Computed values

Crystal & Space group & Case & Theory & Remark & Result & measured \\
\hline
rhombohedral Pb2 S1 Te1 & R-3m & neutral tellurium monovacancy, 28-atom cell, chemical potentials of the pure elements & DFT (r2SCAN) & - & E_f 2.42 eV & - \\
gamma-gallium monoselenide & - & 2D form, number of layers: 1 & HSE06@PBE & - & electron affinity 3.45 eV & GaSe (phase not stated): electron affinity 3.35 eV \\
FeSb2 & - & (001) film, about 8 Å thick, with Ni for the outermost Fe & DFT-PBE & - & work function 4.41 eV & - \\
L11 PtCu & R-3m & (11-20) surface plane, 5.5 Å thick layer & DFT (LDA) & doubtful: it includes the strain energy of another functional's geometry & γ_surf 2.69 J/m^2 & - \\
rhombohedral TiSn3S8 (titanium tin sulfide) & R-3m & - & DFT-PBE & - & isotropic shear modulus μ (Hill approximation) 23.42 GPa; E_VRH 58.27 GPa; elastic stiffness coefficient c11 67.81 GPa; elastic stiffness coefficient c12 20.52 GPa & - \\
trigonal HgCdZn2S4 (mercury cadmium zinc sulfide) & P3m1 & gallium at the zinc position (site 2 of 2), 1 of 8 replaced & PBE+D3(BJ) & doubtful: it includes the strain energy of another functional's geometry & energy of substitution 1.02 eV & - \\
beta-Ge3N4 & P63/m & - & DFT-PBE & - & computed E_gap 2.17 eV & - \\
O1 Pb2 S1 & - & 2D form & DFT-PBEsol & - & ionisation energy 4.30 eV & - \\
rhombohedral InGa3O6 (indium gallium oxide) & R3 & neutral indium monovacancy, 40-atom supercell & DFT-PBE & - & average outward breathing displacement of the defect's nearest neighbours 0.119 Å; maximum host-atom displacement 0.334 Å & - \\
trigonal As1 In2 P1 & P3m1 & - & HSE06@PBE & - & computed lowest direct bandgap 0.750 eV & - \\
orthorhombic Ca1 Mn1 O6 Sr1 Ti1 & Pmmm & - & DFT (r2SCAN) & - & largest local spin magnetic moment μ_spin 2.512 Bohr magnetons & - \\
monoclinic NbMo2WTe8 (niobium molybdenum tungsten telluride) & Pm & - & PBE+D3(BJ) & - & formation enthalpy -0.26 eV atom⁻¹ & - \\
In3PAsSb & Imm2 & (100) surface, 8.6 Å film & DFT (r2SCAN) & doubtful: it includes the strain energy of another functional's geometry & γ_surf 0.52 J/m^2 & - \\
orthorhombic Al5 As2 P3 & Imm2 & (100) surface plane, 7.9 Å thick layer & DFT-PBEsol & - & electron affinity 4.38 eV & - \\
TaNbAsP & Imm2 & - & PW91 & - & density of states N(E) averaged over approximately E_F ± 0.2 eV 0.157 states/eV per atom; mean magnitude of the group velocity on the Fermi surface 3.266 10⁵ m/s & - \\
monoclinic Ge1 Mg2 O4 Sn1 & Pm & - & DFT-PBE & doubtful: the cell and its end members may not have kept one structure & alloy formation enthalpy from the P21/m parent compounds MgSnO2 and MgGeO2 14.87 meV atom⁻¹ & - \\
trigonal Al4 S1 Se1 Te2 & P3m1 & - & DFT-PBEsol & - & computed max. energy gap near E_F 0.763 eV; computed ε(lowest unoccupied) − ε(highest occupied) 0.763 eV & - \\
tetragonal Ge5 N8 Si1 & I-4 & neutral interstitial copper atom, 28-atom cell, chemical potentials of the pure elements & SevenNet-0 (machine-learned potential) & - & E_f 4.07 eV & - \\
rhombohedral indium(II) selenide & R3m & 2D form, 3-layer stack & HSE06+D3(BJ) & - & computed E_gap 1.52 eV & InSe (gamma, layered, R3m): optical gap 1.9 eV (few layers, 2 layers, photoluminescence) \\
WMoC2 & Pmm2 & - & DFT (r2SCAN) & - & density of states N(E) averaged over approximately E_F ± 0.4 eV 0.171 states/eV per atom & - \\
gamma′-TaCo3 & - & (111) surface plane, 10.4 Å thick layer & DFT-PBEsol & - & γ_surf 3.11 J/m^2 & - \\
monoclinic Br1 Cl1 P2 Pb2 Sn2 & P2/m & - & DFT (LDA) & - & highest Γ-point phonon frequency of the simulation cell 263.3 cm-1 & - \\
trigonal Cd2 Hg1 S1 Se2 & P3m1 & - & PET-OMat-S (machine-learned potential) & - & V/N 28.9 Å³ per atom & - \\
Ga2AlP3 & P3m1 & neutral P-on-Al antisite, 54-atom cell & DFT-PBE & - & average outward breathing displacement of the defect's nearest neighbours 0.036 Å; maximum host-atom displacement 0.068 Å & - \\